We ran r²SCAN+D3(BJ) on BiSb3S4Te2 (Cm) and found that its mh* (harmonic average over directions) is 0.649 mₑ, its G_VRH is 18.02 GPa, its modulus of elasticity (Hill average) is 44.76 GPa, its frequency of the highest optical mode at Γ in the computed cell is 263.0 cm⁻¹ and its VRH Poisson's ratio is 0.242.

When trigonal Cs2CoS2F (P-3m1) is calculated with r²SCAN+rVV10, the mh* (harmonic average over directions) is 2.506 mₑ.

We ran GGA-PBEsol on hexagonal Lu2TeSeH2 (P-6m2) (1 + 1 superlattice) and found that its C33 is 181.4 GPa, its C44 is 76.47 GPa, its VRH Poisson's ratio is 0.184, its longitudinal sound velocity vl (polycrystalline) is 4.339 km s⁻¹, its transverse acoustic velocity vT in polycrystalline form is 2.699 km s⁻¹ and its Debye temperature ΘD from the average sound velocity is 350.1 K.

When rock-salt BaTe (Fm-3m) (-1.5% biaxial strain in the (110) plane) is calculated with rev-vdW-DF2 (remark: without LO-TO splitting), the maximum zone-center phonon frequency (no LO-TO splitting) is 107 cm⁻¹.

When monoclinic Ag2In2SeSTe2 (C2) is calculated with r²SCAN, the electron band mass is 0.08 mₑ.

When Al4PAs2Sb (R3m) is calculated with HSE, the calculated energy gap is 1.1 eV.

When orthorhombic Ta-Pd compound Ta2Pd3 (Fmmm) is calculated with vdW-DF2, the near-Fermi-level density of states (DOS, window half-width ≈ 0.4 eV) is 0.772 states/eV per atom.

When tetragonal rutile tin dioxide (-1% biaxial strain in the (100) plane) is calculated with PBEsol on HSE06 bands with spin–orbit coupling, the electron mobility averaged over all directions at 300 K is 355.0 cm² V⁻¹ s⁻¹, the average electron mobility μe parallel to the strain plane at 300 K is 375.9 cm² V⁻¹ s⁻¹ and the electron drift mobility at 300 K, perpendicular to the strain plane is 313.4 cm² V⁻¹ s⁻¹. In the lab, unstrained SnO2 (P42/mnm) shows an electron mobility of 240 cm²/(V s) (single crystal, 295 K, Hall mobility, Hall effect).

We ran GGA-PBEsol on orthorhombic Al3P2Sb (Imm2) and found that its G_VRH is 38.83 GPa, its modulus of elasticity (Hill average) is 99.04 GPa, its VRH Poisson's ratio is 0.275, its Vickers hardness predicted by an empirical model is 5.863 GPa and its longitudinal sound velocity vl (polycrystalline) is 6.278 km s⁻¹.

When orthorhombic scandium gallium phosphide Sc2GaP (Cmcm) (+1% biaxial strain in the (001) plane) is calculated with r²SCAN, the wavenumber of the lowest-lying optical phonon at the Brillouin zone centre (negative if imaginary) is 80.56 cm⁻¹.

When orthorhombic ordered ZnSe0.5Te0.5 (Pmc2_1) is calculated with r²SCAN, the cell volume per atom is 26 Å^3/atom.

When AuPdAgIn (Pmmm) is calculated with WC, the near-Fermi-level density of states (DOS, window half-width ≈ 0.2 eV) is 0.407 states/eV per atom and the Fermi-surface average of vF is 7.383 10⁵ m/s.

When Ca4AsS2Cl (I4/mmm) is calculated with GGA-PBEsol (remark: doubtful), the total (electronic + ionic) dielectric constant is 13.

We ran LDA on cubic Ca-Ni-Pd compound Ca2NiPd (Fm-3m) and found that its near-Fermi-level density of states (DOS, window half-width ≈ 0.2 eV) is 0.403 states/eV per atom, its Fermi-surface average of vF is 4.213 10⁵ m/s, its G_VRH is 21.26 GPa, its modulus of elasticity (Hill average) is 57.73 GPa, its C11 is 83.18 GPa and its C12 is 59.96 GPa.

When In2Ga4TeS3Se2 (Cm) is calculated with r²SCAN+D3(BJ), the mh* (harmonic average over directions) is 0.671 mₑ, the frequency of the highest optical mode at Γ in the computed cell is 338.6 cm⁻¹ and the formation energy referenced to the Cm phases of InGa2Te2Se and InGa2S2Se is 4.588 meV atom⁻¹.

When tetragonal gold silver silicide Au5AgSi (P4/mmm) is calculated with PET-OMAD-S (machine-learned potential), the C44 is 34.93 GPa, the VRH Poisson's ratio is 0.411, the longitudinal sound velocity vl (polycrystalline) is 3.357 km s⁻¹, the transverse acoustic velocity vT in polycrystalline form is 1.304 km s⁻¹ and the Debye temperature ΘD from the average sound velocity is 170.9 K.

When CdZn4Te4S (I-4) is calculated with HSE, the calculated energy gap is 2.0 eV.

We ran GGA-PBEsol on trigonal ordered Hf0.2Ti0.8Se2 (P-3m1) (remark: doubtful: it includes the strain energy of another functional's geometry) and found that its enthalpy of formation is -1.2 eV atom⁻¹.

We ran HSE on cotunnite-type lead bromide (Pnma) (at 2 GPa) and found that its calculated energy gap is 4.1 eV. Experimentally, PbBr2 (Pnma) at ambient pressure has a band gap of 4.1 eV (8 K, two-photon excitation spectroscopy).

When cubic carbon (C) (Fd-3m) is calculated with GFN1-xTB (tight binding), the calculated energy gap is 6.0 eV. As measured, C (Fd-3m) has a band gap of 5.5 eV (diamond, 300 K).

When rhombohedral ordered Cd0.75Zn0.25Se (R3m) is calculated with GGA-PBEsol (remark: without LO-TO splitting), the maximum zone-center phonon frequency (no LO-TO splitting) is 221 cm⁻¹.

We ran r²SCAN+rVV10+SOC on orthorhombic In4AlAs2Bi3 (Imm2) (remark: doubtful: it includes the strain energy of another functional's geometry) and found that its enthalpy of formation is -0.1 eV atom⁻¹.

When rhombohedral TiGe3C4 (R3m) (on the lattice of TiSi3C4) is calculated with r²SCAN, the average distance from each atom to its closest neighbor is 1.917 angstrom and the mean distance between the germanium site and the 4 closest atoms is 1.915 angstrom.

We ran PET-OMat-S (machine-learned potential) on rhombohedral titanium molybdenum antimonide Ti3Mo3Sb2 (R32) and found that its C44 is 84.71 GPa, its VRH Poisson's ratio is 0.290, its longitudinal sound velocity vl (polycrystalline) is 5.748 km s⁻¹, its transverse acoustic velocity vT in polycrystalline form is 3.127 km s⁻¹ and its Debye temperature ΘD from the average sound velocity is 404.5 K.

When monoclinic tantalum niobium carbide TaNb5C3 (Cm) is calculated with GGA-PBEsol, the enthalpy of formation is -0.6 eV atom⁻¹.

We ran r²SCAN+SOC on monoclinic Ag2CdSiS3Te (Cm) and found that its cell volume per atom is 24 Å^3/atom.

We ran LDA on hexagonal Ni-Cu-Al compound Ni2Cu3Al3 (P-62m) and found that its calculated energy gap is 0.0 eV.

We ran r²SCAN on triclinic SiGe3S4Se4 (P1) and found that its cell volume per atom is 26 Å^3/atom.

When cubic Ir-Rh-Hg-Ga compound IrRhHgGa (F-43m) is calculated with r²SCAN, the wavenumber of the lowest-lying optical phonon at the Brillouin zone centre (negative if imaginary) is 121.0 cm⁻¹.

We ran HSE on orthorhombic Li3Rh6SiGe2 (Immm) and found that its longitudinal sound velocity vl (polycrystalline) is 6.190 km s⁻¹, its transverse acoustic velocity vT in polycrystalline form is 3.522 km s⁻¹ and its Debye temperature ΘD from the average sound velocity is 506.6 K.

When Si3GeS4Se4 (Imm2) is calculated with rev-vdW-DF2, the calculated energy gap is 1.3 eV.

We ran HSE on Ag2Ga2SeSTe2 (C2) and found that its shortest Se–neighbor distance in the first coordination shell is 2.443 angstrom and its longest Se bond length in the first coordination shell is 2.760 angstrom.